Calculated properties

Compound & Symmetry & System & Functional & Result & lab value \\
\hline
Ti2HfO6 & #5 & - & SevenNet-l3i5 (machine-learned potential) & V/N 13.0 Å³ per atom & - \\
In2AuPt & #164 & - & PBEsol & elastic stiffness coefficient c13 76.72 GPa; elastic stiffness coefficient c33 249.8 GPa; elastic stiffness coefficient c44 39.22 GPa; Drude plasma energy ħω_p averaged over directions 7.302 eV; in-plane Drude plasma frequency 8.065 eV; c-axis Drude plasma frequency 5.465 eV & - \\
In4Al2As3P3 & P3m1 & - & r²SCAN & wavenumber of the lowest-lying optical phonon at the Brillouin zone centre (negative if imaginary) 34.42 cm^-1; lattice thermal conductivity (κ_xx + κ_yy + κ_zz)/3 at 300 K 23.60 W/(m·K); in-plane (⊥ c) lattice thermal conductivity at 300 K 27.32 W/(m·K); average lattice thermal conductivity of the isotopically pure crystal at 300 K 23.64 W/(m·K) & - \\
PtCoSe4 & #10 & under uniaxial strain of +1.5% in the [010] direction & LDA & electronic density of states near the Fermi level (within about 0.2 eV) 0.349 states/eV per atom & - \\
PdLaSi & #187 & under uniaxial strain of +2.4% in the [1-100] direction & PET-MAD-S 1.6 (machine-learned potential) & V/N 22.4 Å³ per atom & - \\
Ga4InMgSe8 & #216 & - & HSE12s & calculated band gap E_g 0.00 eV & - \\
PtRhZr & #194 & constrained to the TiRhPt lattice & HSE12s & calculated band gap E_g 0.00 eV & - \\
Sn5Ge3Si2 & Cm & - & PBEsol & V/N 27.9 Å³ per atom & - \\
TaTlRa2O6 & #225 & - & r²SCAN & cell parameter a 8.517 Å; ρ 10.04 g/cm^3; mean nearest-neighbor separation 2.224 Å & - \\
Ga5FeHf & #123 & under uniaxial strain of -3.6% in the [100] direction & AM05 & calculated band gap E_g 0.00 eV & - \\
CsRbH2I4 & I422 & - & WC & directionally averaged hole effective mass (harmonic mean) 0.881 m0; shear modulus (VRH average) 4.81 GPa; polycrystalline Young's modulus (Hill) 12.28 GPa; elastic stiffness coefficient c11 16.48 GPa; elastic stiffness coefficient c12 8.94 GPa & - \\
OsCsF6 & #148 & under uniaxial strain of -3% in the [1-100] direction & PBEsol & magnetization M 0.38 Bohr magnetons per atom & - \\
AuYSi & #189 & - & PET-OMat-S (machine-learned potential) & wavenumber of the lowest-lying optical phonon at the Brillouin zone centre (negative if imaginary) 46.96 cm^-1 & - \\
TaRh2 & P63/mmc & - & r²SCAN & cell parameter a 4.392 Å; c-axis lattice parameter 5.424 Å; ρ 14.18 g/cm^3; mean nearest-neighbor separation 2.594 Å & - \\
Nb4C2PS & #187 & - & HSEsol & electronic density of states near the Fermi level (within about 0.2 eV) 0.315 states/eV per atom & - \\
BiPTe2I2 & #6 & - & PBEsol+D3 & V/N 32.5 Å³ per atom & - \\
Ca2Sr2Rb3CsAs4 & #42 & at 1 GPa & HSE06 & calculated minimum vertical band gap 2.041 eV & - \\
VTa3N2 & #156 & - & PET-OMat-S (machine-learned potential) & wavenumber of the lowest-lying optical phonon at the Brillouin zone centre (negative if imaginary) 47.80 cm^-1 & - \\
Ti4C3 & #139 & - & r²SCAN & formation energy per atom -0.92 eV/atom & - \\
bct In & - & - & PBEsol & electronic density of states near the Fermi level (within about 0.2 eV) 0.410 states/eV per atom; ⟨v_F⟩ 16.08 10⁵ m/s; Drude plasma energy ħω_p averaged over directions 10.52 eV; in-plane Drude plasma frequency 10.50 eV; c-axis Drude plasma frequency 10.54 eV; direction-averaged ρλ 7.308 10⁻¹⁶ Ω m² & plasma energy = 10.9 eV (unrestricted Drude plus two-Lorentz fit) \\
Cd4SSe2Te & #160 & - & optB88-vdW & electronic density of states near the Fermi level (within about 0.2 eV) 0.200 states/eV per atom & - \\
ordered InP0.75As0.25 & #25 & - & r²SCAN & V/N 26.4 Å³ per atom & - \\
Au4CdSc & #216 & - & HSE06 & V/N 19.4 Å³ per atom & - \\
Al8P4As3Sb & #156 & under uniaxial strain of -1.5% in the [11-20] direction & r2SCAN+SOC & calculated minimum vertical band gap 0.737 eV & - \\